Computed values

Sn3S5Se in #156, point defect V_S (q = 0) (site 2 of 5), 36-atom cell by HSE06@PBE → calculated max. energy gap near EF 1.266 eV, calculated E_LUMO − E_HOMO 1.266 eV
wurtzite silicon carbide, (10-10) face, 8.0 Å film, hydrogen-capped by DFT-PBE → valence band maximum below the vacuum level 4.98 eV
MoSi2-type PdZr2, (100) face, 5.0 Å film by EAM (force field) (remark: doubtful: the cell's symmetry or starting geometry may have kept it from a lower structure) → surface energy σ 1.67 J/m²
GeSiO4 in #113, (100) face, 4.3 Å film by DFT (LDA) → calculated minimum direct energy gap 3.141 eV
gallium phosphide (GaP) by DFT-PBE → heat of formation -0.42 eV atom⁻¹; vs expt.: formation enthalpy = -103.8 kJ/mol (from red phosphorus)
hexagonal cadmium telluride, (10-10) face, 15.8 Å film by WC → calculated minimum direct energy gap 1.150 eV; vs expt.: CdTe (P63mc): band gap = 1.47 eV (film, UV-Vis absorption)
InAlO3 (indium aluminum oxide) in #12 by DFT-PBE → average bond length from Al to its 6 closest atoms 1.979 Å
calcium fluoride (CaF2) in #225, (111) face, 9.4 Å film by DFT-PBEsol (remark: doubtful: it includes the strain energy of another functional's geometry) → surface energy σ 0.43 J/m²; vs expt.: surface energy = 0.45 J/m² (fluorite, single crystal, (111) face, cleavage)